First-principles data

Crystal  Space group  experiment  Functional  Result
AgZn2InTe4  I-42m  -  HSE06+D3  computed lowest direct bandgap 1.66 eV; computed E_gap with SO coupling 1.38 eV; density 6.01 g/cm³; E_hull (compound itself excluded from the hull) 8 meV/atom
AgInTeS  I2_12_12_1  -  DFT-HSE06  computed lowest direct bandgap 1.20 eV
Sb2O(SO4)2  P4_12_12  -  DFT-HSE06  computed lowest direct bandgap 5.86 eV
Ba3Lu4O9  R3  band gap 5.64 eV (powder, diffuse reflectance)  DFT-HSE06  computed lowest direct bandgap 5.03 eV
SrTi5O11  P2_1/c  -  DFT-r2SCAN  computed lowest direct bandgap 3.13 eV
Cu2HgSiTe2Se2  C2  -  DFT-HSE06  computed lowest direct bandgap 0.84 eV
ordered Sn0.5Ge0.5O2  P-42_1m  -  DFT-HSE06  computed lowest direct bandgap 3.07 eV
Cd3BeSe4  I-42m  -  DFT-HSE06  computed lowest direct bandgap 2.07 eV; computed E_gap with SO coupling 1.93 eV